Simulation summary

RuO2 (P42/mnm), at 3 GPa / PET-MAD-S 1.6 (machine-learned potential) / V/N 10 Å3/atom; vs observed: RuO2 (P42/mnm) at ambient pressure: volume = 10.46 Å³/atom (diffraction)
FeB-type TiSi, +0.5% [010] uniaxial strain / r2SCAN / V/N 15 Å3/atom
H4MnO2BrCl (No. 8), +1% [010] uniaxial strain / PBE / V/N 15 Å3/atom
W3Ta (No. 40), +1.5% [001] uniaxial strain / PBE / V/N 17 Å3/atom